First-principles data

According to r2SCAN, CaCu4P2 (R-3m) has an average volume per atom of 15 Å^3/atom.

At the PBEsol level, hexagonal diamond silicon (No. 194) (+2% equibiaxial strain in (11-20)) shows an average volume per atom of 21 Å^3/atom. Experimentally, unstrained Si (Fd-3m) has a volume of 20.02 Å³/atom (298 K, diffraction).

At the LDA level, HgZnSTe (No. 24) (-0.75% uniaxial strain parallel to [001]) shows an average volume per atom of 26 Å^3/atom.

According to HSE06, Sb3AlN3As (No. 6) has an average volume per atom of 19 Å^3/atom.